| Compound | Symmetry | Case | experimental value | Method | Result |
|---|---|---|---|---|---|
| TlAuSe₂ | P4/mbm, tetragonal | - | - | r2SCAN+rVV10 | calculated density 8.72 g cm⁻³; E_coh per atom 3.14 eV per atom; total DOS at the Fermi energy 0.065 per eV per atom |
| Ti₅Mn₇H₃ | P3, trigonal | double counting: fixed, kelvin: 600 | - | PBEsol+DMFT at 600 K with a fixed double counting, paramagnetic | DMFT gap in the paramagnetic phase 0.0 eV; DMFT mass renormalization 2.5; DMFT Sommerfeld coefficient per mole of formula units 151.1 mJ/(mol K²); largest screened local moment along one axis from paramagnetic DMFT 1.6 μ_B; largest DMFT instantaneous on-site magnetic moment (z component) 2.58 μ_B |
| Na₆Li₃As | Pmmn, orthorhombic | - | - | GGA-PBE | calculated band-gap energy 0.00 eV |
| TaI₅ | P1̄, triclinic | - | - | rev-vdW-DF2 | volume per atom 38.4 Å³/atom |
| RuP | Pnma | - | - | HSE | maximum atomic magnetic moment μ_max 0.29 μ_B; saturation magnetization 0.00 T; E(lowest non-FM order) − E(FM) -21 meV per magnetic atom |
| LiCrMo2O8 | P1 | element: Li | - | r2SCAN+U | energy above hull after full Li removal 95 meV per atom |
| double perovskite NaLa₂IrO₆ | - | - | - | r2SCAN+rVV10 | magnetic moment 0.00 Bohr magnetons per atom |
| TiNiSi-type LaPtSn | - | - | - | r2SCAN+rVV10 | magnetic moment 0.00 Bohr magnetons per atom |
| LaBO₃ | R3m, rhombohedral | - | - | r²SCAN | magnetic moment 0.00 Bohr magnetons per atom |
| Ba₂SbBr | R3̄m, rhombohedral | - | - | HSE | calculated band-gap energy 1.46 eV |
| orthorhombic MgSiN₂ | Pna2₁, orthorhombic | start: r²SCAN | MgSiN2 (Pna21): smallest direct gap 6.35 eV (film, optical transmittance) | G₀W₀@r2SCAN | smallest direct energy gap from single-shot GW with r²SCAN orbitals and eigenvalues 6.73 eV; minimum direct gap minus fundamental gap from G0W0 on top of r2SCAN 0.45 eV |
| Er₂Cr₄O₁₅ | P3̄, trigonal | element: Li | - | derived from the filling of voids (a learned potential's choice of filling) | Li insertion capacity 34 mAh/g |
| TaIr | Cmcm, orthorhombic | - | - | GGA-PBE | formation energy -0.58 eV per atom |
| MgNiTi₂O₆ | R3, rhombohedral | - | - | r2SCAN+U | G 94 GPa; Young's modulus 242 GPa |
| CaSb₂Br₂ | R3̄m, rhombohedral | - | - | r2SCAN+rVV10 | formation energy -1.33 eV per atom |
| Na₅Mn₄O₁₀ | P1, triclinic | - | - | r2SCAN+U | calculated density 4.12 g cm⁻³ |